Ag2Bi2S3Cl2 (P-1): theory against experiment

Volume: calculated: DFT-r2SCAN 24.37 Å³/atom | lab: 23.71 Å³/atom (diffraction)